Simulation summary

crystal & symmetry & theory & volume [Å3/atom] & experiment \\
\hline
Zr2Ga & I4/mcm & r²SCAN+rVV10 & 20.2 & volume 20.39 Å³/atom (diffraction) \\